formula & space group & theory & remark & highest zone-center phonon [cm⁻¹] & experiment \\
\hline
SiO$_2$ (silica) & P3$_1$21, No. 152 & DFT (PBEsol) & without LO-TO splitting & 1134 & highest zone-centre phonon = 1157 cm⁻¹ (1.5 K, infrared reflectivity fit) \\